DFT results

## L12 Fe3Ni (111) (Pm-3m), 4.1 Å film
DFT-PBE results
WF: 4.70 eV

## TaSn2Se6 (P-3m1), scandium replacing tin, 1 in 8
rev-vdW-DF2 results
remark: doubtful: it includes the strain energy of another functional's geometry
substitution energy: -2.93 eV

## Mo4S4SeTe3 (P3m1), vanadium replacing molybdenum (next to 6 S), 25% V
DFT (LDA) results
remark: doubtful: the moment doesn't fit the electron count, so bands are partly filled on this k-mesh
net spin magnetisation per cell: 0.696 μB
largest on-site spin moment: 0.776 μB

## tungsten ditelluride (WTe2) (Pmn21), freestanding sheet, 1 layer
r2SCAN+D3(BJ) results
average nearest-neighbor distance ⟨dNN⟩: 2.744 angstrom
vertical distance between the top and bottom atoms: 4.151 angstrom
lattice parameter along the a axis: 3.491 angstrom
b: 6.278 angstrom

## MnP-type chromium phosphide (001), 11.8 Å film
DFT-PBEsol results
remark: doubtful
computed electronic band gap: 0.00 eV

## wurtzite aluminum arsenide (P63mc), silicon replacing aluminum, 6.25% Si
DFT-PBE results
lattice parameter along the a axis: 4.048 angstrom
c-axis lattice parameter: 6.644 angstrom
average of the 4 shortest interatomic distances from the doping site: 2.468 angstrom
change in average atomic volume: -0.042 %

## LiAuSn2 (P-3m1)
PET-OMAD-S (machine-learned potential) results
C11: 45.80 GPa
C12: 46.08 GPa
C13: 15.40 GPa
C33: 51.06 GPa
C44: 21.28 GPa

## MgCdSSe (11-20) (P3m1), 8.4 Å film
HSE06@PBE results
computed minimum direct band gap: 2.942 eV

## HgZnS2 (11-20) (R3m), 5.9 Å film
DFT-PBE results
ionization potential: 5.67 eV

## HfZrN (Pmn21), (100) surface, 6.6 Å film
r2SCAN+SOC results
density of states N(E) averaged over approximately EF ± 0.2 eV: 0.795 states/eV per atom

## B19 TiPt (Pmma), Co substituting for Pt, 1 in 16
DFT (r2SCAN) results
remark: doubtful: it includes the strain energy of another functional's geometry
substitution energy: 1.70 eV

## L12 Pt3Ni, neutral platinum antisite on the nickel site, 32-atom cell
DFT-PBE results
remark: doubtful
net spin magnetisation per cell: 1.833 μB

## GeSi2N4 (001) (P21/m), 13.6 Å film
hybrid DFT (HSE06) results
ionization potential: 6.60 eV

## anatase-type zirconia (110), 4.2 Å film
HSE06@PBE results
ionization potential: 6.48 eV

## BaSrTi2O6 (R3m), Bi substituting for Ti (site 2 of 2), 25% Bi
DFT-PBEsol results
remark: doubtful
net spin magnetisation per cell: 0.441 μB
largest on-site spin moment: 0.084 μB

## PbCdSe2 (100) (Pmn21), 4.0 Å film
DFT-PBE results
conduction band minimum below the vacuum level: 4.12 eV

## diamond-cubic Ge (Fd-3m), (001) surface, 8.5 Å film, hydrogen-capped
DFT-PBE results
computed electronic band gap: 1.22 eV

## EuSnN2 (11-20) (P3m1), 3.8 Å film
DFT-PBE results
computed electronic band gap: 0.00 eV

## rock-salt lead telluride (001) (Fm-3m), 6.4 Å film
DFT (LDA) results
conduction band minimum below the vacuum level: 3.55 eV
lab value: PbTe (Fm-3m): electron affinity 4.6 eV (photoemission)

## GaBP2 (P3m1), neutral boron antisite on the gallium site, 36-atom cell, from the pure elements
PET-OMat-S (machine-learned potential) results
formation enthalpy: -0.32 eV

## HfVS4 (C2/m)
DFT (r2SCAN) results
magnetic moment per atom: 0.17 μB/atom

## α-germanium monosulfide, freestanding sheet, 3 layers
rev-vdW-DF2 results
remark: doubtful
hole eff. mass (directional harmonic avg.): 1.931 m0

## molybdenite (molybdenum disulfide) (P63/mmc), niobium replacing molybdenum, under +1% of biaxial strain in the (0001) plane, 12.5% Nb
PBE+D3(BJ) results
lattice parameter along the a axis: 3.179 angstrom
c-axis lattice parameter: 11.91 angstrom
average of the 6 shortest interatomic distances from the doping site: 2.431 angstrom
change in average atomic volume: -1.023 %

## AlGa7As4Sb4 (P3m1)
PET-MAD-S 1.6 (machine-learned potential) results
C44: 28.94 GPa
highest zone-center phonon frequency of the computed cell: 356.0 1/cm
ΔH_mix relative to Ga2AsSb (P3m1) and Al2AsSb (P3m1): 7.615 meV per atom
Poisson's ratio (Voigt–Reuss–Hill average): 0.247
HV (empirical estimate): 5.149 GPa
isotropic aggregate VP: 4.413 km s⁻¹